DFT results

Compound	Space group	System	Method	Remark	Result	observed
tetragonal Rh2ZnGe	P4/mmm	-	BEEF-vdW	-	frequency of the lowest Γ-point optical mode (negative values denote imaginary frequencies) 90.84 1/cm	-
trigonal CdSnTeO6	P312	-	DFT (r2SCAN)	-	ε_s 10	-
rhombohedral Ta2VC2	R-3m	-	DFT (LDA)	-	D(E) averaged from about 0.2 eV below to about 0.2 eV above E_F 0.385 states/eV per atom	-
monoclinic NaS	C2/m	-	DFT (LDA)	-	volume 20 Å³ per atom	NaS (R-3m): volume = 26.23 Å³/atom (diffraction)
monoclinic YAlO3	P21/m	-	DFT (LDA)	-	frequency of the lowest Γ-point optical mode (negative values denote imaginary frequencies) 91.22 1/cm; ⟨ε_∞⟩ 3.361; orientationally averaged refractive index in the long-wavelength limit 1.833	YAlO3 (Pnma): refractive index = 1.95 (single crystal, at 370 nm, Ce-activated); YAlO3 (orthorhombic distorted perovskite (Pbnm), Pnma): electronic permittivity = 3.677 (single crystal, along a, 300 K, spectroscopic ellipsometry)
orthorhombic Ti2Nb2C3N	Cmmm	-	hybrid DFT (HSE06)	-	volume 10 Å³ per atom	-
ZrRu2Sb	P4/mmm	-	DFT-PBEsol	-	ρ_0λ averaged over transport directions 19.18 10⁻¹⁶ Ω m²; bulk resistivity × MFP, basal plane 31.39 10⁻¹⁶ Ω m²; bulk resistivity × MFP, c direction 10.79 10⁻¹⁶ Ω m²; ν (Hill average) 0.332; polycrystalline longitudinal elastic wave velocity v_l 5.457 km s⁻¹; polycrystalline transverse sound velocity 2.738 km s⁻¹	-
KPN2	Fd-3m	-	SCAN	-	calculated band gap 3.2 eV	-
tetragonal LaScCu2O2Te2	P4mm	-	AM05+U	-	calculated band gap 0.3 eV	-
rhombohedral CdHg2Zn2Se5	R3m	-	DFT-PBEsol	-	volume 26 Å³ per atom	-
Nb5VMo2	C2	-4.5% uniaxial strain along [100]	rVV10	-	D(E) averaged from about 0.2 eV below to about 0.2 eV above E_F 0.957 states/eV per atom	-
CoAuAg2	R3m	on the lattice of PtAuAg2	hybrid DFT (HSE06)	-	magnetic moment per atom 0.5 μ_B/atom	-
monoclinic Cu2SnS3	Cc	at 3 GPa	DFT-PBEsol	-	calculated band gap 0.0 eV	-
tetragonal KNa2VO4	I-42m	at 2.5 GPa	vdW-DF3-opt2	-	frequency of the lowest Γ-point optical mode (negative values denote imaginary frequencies) 143.1 1/cm	-
hexagonal Au5Si	P-62m	-	hybrid DFT (HSE06)	-	D(E) averaged from about 0.2 eV below to about 0.2 eV above E_F 0.289 states/eV per atom	-
rhombohedral LiCaRuGa3	R3m	-	r2SCAN+SOC	-	D(E) averaged from about 0.2 eV below to about 0.2 eV above E_F 0.577 states/eV per atom	-
BaSrPd2Ga2Sn4	Amm2	-	DFT (r2SCAN)	-	frequency of the lowest Γ-point optical mode (negative values denote imaginary frequencies) 62.91 1/cm	-
trigonal AlSiCN	P3m1	-	DFT (r2SCAN)	-	C33 460.1 GPa; C44 127.8 GPa; ν (Hill average) 0.207; Vickers hardness predicted by an empirical model 23.93 GPa; polycrystalline longitudinal elastic wave velocity v_l 11.49 km s⁻¹; polycrystalline transverse sound velocity 6.987 km s⁻¹	-
trigonal YPd2AlGa2	P-3m1	on the lattice of YPd2ZnGa2	DFT (LDA)	-	D(E) averaged from about 0.2 eV below to about 0.2 eV above E_F 0.483 states/eV per atom	-
Na2TaBiO6	R3	-0.8% biaxial strain in the (10-10) plane	MACE-MPA-0 (machine-learned potential)	-	volume 13 Å³ per atom	-
tetragonal Rb2ZnSnTe4	I-42m	-	DFT-PBEsol	-	volume 34 Å³ per atom	-
trigonal SrRu2O6	P-31m	+0.75% shear strain between [1-100] and [0001]	DFT-PBEsol	without LO-TO splitting	top zone-centre optical mode 652 1/cm	unstrained SrRu2O6 (layered hexagonal, Ru honeycomb, P-31m): highest zone-centre phonon = 632.5 cm⁻¹ (powder, 300 K, polarized Raman)
Cd5HgTe6	P31m	-	mBEEF	doubtful: it includes the strain energy of another functional's geometry	E_form -0.5 eV atom⁻¹	-
FrBe2BO3F2	R32	-	DFT-PBEsol	-	volume 14 Å³ per atom	-